First-principles data

Calculations on lead copper rhenium oxide (Pb2CuReO6) (space group Fm-3m, cubic) with AM05 yield a DOS near E_F (about ±0.2 eV) of 0.530 states/eV per atom, a degree of spin polarisation around E_F of -31.25 % and a max. atomic spin moment m_s of 0.284 Bohr magnetons. With MS-B86bl, we obtain for PtPd2Tl intermetallic (space group P4/mmm, tetragonal) (+1.6% biaxial strain in the (001) plane) a DOS near E_F (about ±0.2 eV) of 0.804 states/eV per atom and a Fermi-surface average of v_F of 3.412 10⁵ m/s. With r2SCAN meta-GGA, we obtain for La2AlSi2 (space group Immm) (on the lattice of Sc2AlSi2) a DOS near E_F (about ±0.2 eV) of 0.475 states/eV per atom. With LAK, we obtain for hexagonal close-packed Ni (+1.5% shear strain between [0001] and [1-100]) a DOS near E_F (about ±0.2 eV) of 0.997 states/eV per atom, a Fermi-surface average of v_F of 3.783 10⁵ m/s, a degree of spin polarisation around E_F of -74.82 % and a max. atomic spin moment m_s of 0.778 Bohr magnetons. Measurements on unstrained Ni (Fm-3m) find an ordered moment of 0.62 μB (for Ni, neutron scattering). Calculations on FePt2Co intermetallic (space group Pmmm, orthorhombic) with PBEsol+SOC yield a DOS near E_F (about ±0.2 eV) of 1.036 states/eV per atom, a max. atomic spin moment m_s of 2.896 Bohr magnetons and a largest single-atom μ_orb (magnitude) of 0.075 Bohr magnetons. With DFT-LDA, we obtain for V2PdCu intermetallic (space group P4/mmm, tetragonal) (+3% shear strain between [001] and [110]) a DOS near E_F (about ±0.2 eV) of 1.010 states/eV per atom and a Fermi-surface average of v_F of 3.073 10⁵ m/s. With vdW-DF-C09, we obtain for rhodium rhenium arsenide (Rh3ReAs4) (space group Pm, monoclinic) (-2% biaxial strain in the (001) plane) a DOS near E_F (about ±0.2 eV) of 0.488 states/eV per atom. With DFT-LDA, we obtain for silver copper selenide (Ag3CuSe2) (space group R32, rhombohedral) a DOS near E_F (about ±0.2 eV) of 0.048 states/eV per atom.